{"formula": "Heusler Pd2HfAl", "sg": "Fm-3m", "xc": "HSE06", "lattice constant a [Å]": 6.386, "expt.": "a = 6.373 Å (polycrystal, powder X-ray diffraction)"}
{"formula": "scheelite-type barium tungstate", "sg": "I4₁/a", "xc": "PBEsol", "remark": "of the electrons alone, at long wavelengths", "index of refraction (n)": 1.88, "optical anisotropy Δn": 0.00252, "expt.": "refractive index 1.84 (tetragonal, at 1064 nm)"}